Simulation summary

DFT-LDA gives calcite-type InBO3 a G_Hill of 74.41 GPa, an isotropic Young's modulus in the Voigt–Reuss–Hill (VRH) scheme of 195.9 GPa, a single-crystal elastic constant C11 of 343.5 GPa, a single-crystal elastic constant C12 of 154.7 GPa and a single-crystal elastic constant C13 of 127.4 GPa.

GGA-PBEsol predicts that SrAl2ZrO6 [R32, no. 155] (at p = 4 GPa) has an a of 5.220 angstrom, a c lattice constant of 12.61 angstrom, a ρ_calc of 5.505 g/cm^3, an avg. NN distance rNN of 1.940 angstrom, a distance from oxygen to the closest atom in its first coordination shell of 1.840 angstrom and a first-shell O bond distance (max.) of 2.060 angstrom.

GGA-PBEsol predicts that GaAlN2 [R3m, no. 160] has an average volume per atom of 10.9 Å3/atom.

GGA-PBEsol predicts that LaAlO3 [I4/mcm, no. 140] has an energy difference ΔE with respect to the Imma phase of 0.24 meV per atom.

PET-OMat-S (machine-learned potential) predicts that BaSrHf2O6 [Fm-3m, no. 225] has a G_Hill of 99.42 GPa, an isotropic Young's modulus in the Voigt–Reuss–Hill (VRH) scheme of 247.1 GPa, a single-crystal elastic constant C11 of 321.2 GPa, a single-crystal elastic constant C12 of 79.64 GPa, a single-crystal elastic constant C44 of 87.26 GPa and a ν_VRH of 0.243.

GGA-PBE gives ScPb2AsO6 [Imm2] a ρ_calc of 8.260 g/cm^3, an avg. NN distance rNN of 2.039 angstrom, an a of 5.623 angstrom, a cell parameter along the b axis of 7.963 angstrom, a c lattice constant of 5.660 angstrom and an average distance from the As site to its 6 nearest neighbors of 1.878 angstrom.

r²SCAN gives CaBaSn2O6 [P4/mmm, no. 123] a calculated band gap Eg of 2.04 eV.

SevenNet-0 (machine-learned potential) gives Mg3P2 [Pn-3m] (remark: without LO-TO splitting) a highest-frequency Γ mode without LO–TO splitting of 323 cm-1.

Experiment gives HfRh3 (Pm-3m) at ambient pressure a volume of 14.96 Å³/atom (diffraction). PET-MAD-S 1.6 (machine-learned potential) predicts that HfRh3 [Pm-3m] (at 12 GPa) has an average volume per atom of 14.3 Å3/atom.

r²SCAN gives Cd2Ge2N3Cl3 [R3, no. 146] a calculated smallest direct gap of 1.481 eV.

r²SCAN predicts that SrMn2SbBi [P3m1, no. 156] (remark: doubtful) has a density of states within about 0.2 eV of the Fermi energy of 0.110 states/eV per atom.

PBE+U predicts that EuAgSbS3 [P21/c, no. 14] has a magnetic moment per atom of 1.17 μB/atom.

When unstrained BaZrO3 (Pm-3m) is measured, a = 4.191 Å (diffraction) and the density is 6.26 g/cm³ (pycnometry). GGA-PBEsol predicts that cubic BaZrO3 [Pm-3m, no. 221] (-2.4% [111] uniaxial strain) has an a of 4.176 angstrom, a ρ_calc of 6.309 g/cm^3, an avg. NN distance rNN of 2.255 angstrom, a distance from zirconium to the closest atom in its first coordination shell of 2.088 angstrom, a first-shell Zr bond distance (max.) of 2.088 angstrom and a mean lateral strain ε_lat of 0.671 %.

r²SCAN predicts that CoNiSi [F-43m, no. 216] has a total DOS at the Fermi energy of 1.502 states/eV per atom, a mean Fermi speed of 2.236 10⁵ m/s, a spin polarization around the Fermi energy of -71.08 % and a max. atomic spin moment ms of 1.703 Bohr magnetons.

r²SCAN gives CsRb3Co2O5 [C2/c, no. 15] a magnetic moment per atom of 0.00 μB/atom.

DFT-LDA gives a sheet of SbNbTe4 (+3% uniaxial strain in its plane, at right angles to a shortest lattice vector) a calculated band gap Eg of 0.00 eV.